r2SCAN predicts that sodium bismuth sulfide (NaBiS2) in Fdd2, No. 43 (remark: doubtful: it includes the strain energy of another functional's geometry) has a formation energy of -0.9 eV/atom.

As measured, LiAlO2 (P41212) has a formation enthalpy of -1188 kJ/mol (298.15 K, isoperibol solution calorimetry). LDA gives tetragonal γ-lithium aluminate (remark: doubtful: it includes the strain energy of another functional's geometry) a formation energy of -3.0 eV/atom.

PBEsol gives In2Ga2As3Sb in Amm2, No. 38 (remark: doubtful: it includes the strain energy of another functional's geometry) a formation energy of -0.2 eV/atom.

PBE gives magnesium cadmium zinc oxide (Mg2CdZnO4) in Pmm2, No. 25 (remark: doubtful: it includes the strain energy of another functional's geometry) a formation energy of -1.8 eV/atom.

SevenNet-l3i5 (machine-learned potential) gives SnSi2Ge3 in P3m1 a formation energy of 0.0 eV/atom.

PBE+D3(BJ) gives an atomically thin sheet of BiSbS3 in C2/m, No. 12 (1L nanosheet) a formation energy of -0.3 eV/atom.

PBEsol gives Be3ZnS2Se2 in R3m a formation energy of -0.8 eV/atom.

PBE+SOC gives GaSb3SeTe5 in Pm, No. 6 (remark: doubtful: it includes the strain energy of another functional's geometry) a formation energy of -0.2 eV/atom.